Zn2PbO4 in Fd-3m | DFT-PBEsol | volume: 12.2 Å³ per atom
Ni₅Al₄Si in #123 | DFT-PBEsol | density of states within about 0.2 eV of the Fermi level: 0.383 states/eV per atom
CrAu₄ in #12 | DFT-r2SCAN | density of states within about 0.4 eV of the Fermi level: 0.366 states/eV per atom | largest spin moment on one atom: 3.911 μB [observed: CrAu4 (Au4X structure, I4/m): ordered moment = 3.2 μB (for Cr, literature magnetic measurement)]
Mn₅Rh in #189 | DFT-HSE06 | calculated band gap: 0.00 eV
Sb₂Ga₂PAs₃ in #25 | DFT-PBEsol | volume: 26.5 Å³ per atom
InMnGaF₆ in #149 | DFT-HSE06 (remark: doubtful: two programs disagree under PBEsol) | calculated band gap: 4.53 eV
InSeS in P21/c | TASK | mean electron mass: 0.63 electron masses
SrAg₂GaAl in #44 | DFT-PBEsol | longitudinal speed of sound in a polycrystal: 3.778 km/s | transverse speed of sound in a polycrystal: 1.702 km/s | elastic Debye temperature: 205.7 K
W₄Ni₃ in #191, keeping the Ta₄Ni₃ lattice | SCAN | density of states within about 0.2 eV of the Fermi level: 1.244 states/eV per atom
BeZn₃SeTeS₂ in #25 | r²SCAN+D3(BJ) | calculated band gap: 1.59 eV
Mg₃Pd₂In in #123 | MACE-MPA-0 (machine-learned potential) | energy of formation: -0.54 eV per atom
Sc₂Se in #129 | DFT-HSE06 | lowest optical phonon at the zone centre (negative if imaginary): 95.44 cm⁻¹
zinc-blende lithium fluoride in #216 | SCAN+rVV10 | calculated smallest direct gap: 8.710 eV [observed: LiF (Fm-3m): optical gap = 12.6 eV (lowest exciton)]
SrPtZnSi₂ in #22 | DFT-r2SCAN | volume: 18.3 Å³ per atom
ordered In₀.₈Ga₀.₂P in #82, -1.5% strain applied along the [100] axis | DFT-PBEsol | lowest optical phonon at the zone centre (negative if imaginary): 75.87 cm⁻¹
Pt₃Au₆Zn₂Hg in #35 | DFT (LDA) | calculated band gap: 0.00 eV
Ti₂AuC in #160 | DFT-HSE06 | energy of formation: -0.71 eV per atom
Ba2CdTeO6 in R-3, +3.6% biaxial strain in the (0001) plane | r²SCAN+D3(BJ)-ATM | static permittivity: 18.4
BaIrSnO₆ in #149 | PBEsol+SOC (remark: not the ground state) | net moment: 0.21 μB per atom
ZrTaSi in #139, shear strain of +3% between the [001] and [100] directions | DFT-HSE06 | lowest optical phonon at the zone centre (negative if imaginary): 135.7 cm⁻¹
WHfTaC3 in Imm2 | DFT-HSE06 | volume: 11.1 Å³ per atom
Be₃ZnSe₄ in #215, at 7.5 gigapascals | DFT-HSE06 (remark: without LO-TO splitting) | top optical phonon: 612 cm⁻¹
MgCdCu in #129, keeping the MgAgCu lattice | r²SCAN+SOC | density of states within about 0.2 eV of the Fermi level: 0.215 states/eV per atom
Ca₅NbO₆ in #12, +1.2% strain applied along the [100] axis | DFT-r2SCAN | lowest optical phonon at the zone centre (negative if imaginary): 108.3 cm⁻¹
BSi₂As in #122, -0.75% (001) biaxial strain | SOGGA | lowest optical phonon at the zone centre (negative if imaginary): 138.5 cm⁻¹
TiAu₄Al₃ in #123 | DFT (LDA) | energy of formation: -0.43 eV per atom
NbWMoC3 in Amm2 | DFT-PBEsol (remark: without LO-TO splitting) | top optical phonon: 652 cm⁻¹
W2RuAl in I4/mmm | DFT-HSE06 | calculated band gap: 0.00 eV
TiPtCu₂ in #139 | DFT-r2SCAN | resistivity at 300 K: 46.3 μΩ cm
Y₄AuZn in #123 | DFT (LDA) | density of states within about 0.2 eV of the Fermi level: 1.499 states/eV per atom
Ti2PtAl3 in P3m1 | DFT-HSE06 | lowest optical phonon at the zone centre (negative if imaginary): 60.59 cm⁻¹
Rb₂ZrBr₆ in #225 | HSE06+BSE | binding energy of the lowest direct exciton: 1.642 eV | energy of the lowest bright exciton: 2.753 eV